We ran PET-OMat-S (machine-learned potential) on NbMoTi2O8 (C222) (-3% biaxial strain in the (001) plane) and found that its V/N is 12.6 Å^3/atom.

When LiRb2AsF6 (Fm-3m, no. 225) is calculated with PET-MAD-S 1.6+D3(BJ) (machine-learned potential), the V/N is 14.3 Å^3/atom.

When VCsCl6 (R-3m, no. 166) is calculated with LDA+SOC, the V/N is 26.0 Å^3/atom.

We ran EAM (force field) on FePt3Ni2 (P-1) (C2/m order) and found that its V/N is 12.7 Å^3/atom.

When CuScO3 (R-3c, no. 167) is calculated with PBEsol+U, the V/N is 9.8 Å^3/atom.

We ran HSE06 on MgSb2O6 (P-31m, no. 162) and found that its V/N is 11.7 Å^3/atom. Experimentally, MgSb2O6 (P42/mnm) has a volume of 10.97 Å³/atom (diffraction).

When Tl2GeSe3 (P-1, no. 2) (-0.75% (001) biaxial strain) is calculated with PBEsol, the V/N is 27.9 Å^3/atom.

We ran PET-OMat-S (machine-learned potential) on Ag3Ni5 (Fmmm, no. 69) (ε_[100] = -3.6%, uniaxial) and found that its V/N is 13.1 Å^3/atom.

When Sn3SeTe2 (P-3m1, no. 164) is calculated with PET-OMAD-S (machine-learned potential), the V/N is 29.3 Å^3/atom.

When L21 AlCo2Mn (+0.8% (110) biaxial strain) is calculated with PBEsol, the V/N is 11.2 Å^3/atom.

We ran PBEsol on Na5CuN2 (I4/mmm) (at 6 GPa) and found that its V/N is 19.8 Å^3/atom.

When Ga4CuRu3 (R-3m, no. 166) is calculated with SevenNet-l3i5 (machine-learned potential), the V/N is 13.9 Å^3/atom.

We ran r2SCAN on HfSnO4 (P-4m2) (at 6 GPa) and found that its V/N is 10.9 Å^3/atom.

When Mn2Cd5Ga (Pbam) is calculated with PBEsol, the V/N is 17.6 Å^3/atom.

We ran rev-vdW-DF2 on VMoSSe3 (P3m1, no. 156) and found that its V/N is 19.2 Å^3/atom.

We ran r2SCAN on GaIn3Y2N6 (P4mm, no. 99) (under 5 GPa pressure) and found that its V/N is 12.7 Å^3/atom.

When PtV8 (I4/mmm, no. 139) is calculated with HSE06, the V/N is 13.2 Å^3/atom.

When Ti2ZrPbO7 (P2_1/m, no. 11) is calculated with MACE-MPA-0 (machine-learned potential), the V/N is 13.5 Å^3/atom.

When AlBi2S4I (C2/m, no. 12) is calculated with r2SCAN, the V/N is 26.5 Å^3/atom.

When AlGaPt2Sr (I-4m2, no. 119) is calculated with r2SCAN, the V/N is 19.9 Å^3/atom.

When PbMn4Se2Te3 (I-4m2) is calculated with r2SCAN, the V/N is 31.9 Å^3/atom.

We ran SevenNet-0 (machine-learned potential) on PuOs2 (Fd-3m) and found that its V/N is 17.3 Å^3/atom. Measurements on PuOs2 (Fd-3m) find a volume of 17.79 Å³/atom (diffraction).

When SnHf2 (I4/mmm, no. 139) (+3% (001) biaxial strain) is calculated with r2SCAN, the V/N is 22.5 Å^3/atom.

When Ni9PdFe2 (P4/mmm, no. 123) is calculated with MACE-MPA-0 (machine-learned potential), the V/N is 11.5 Å^3/atom.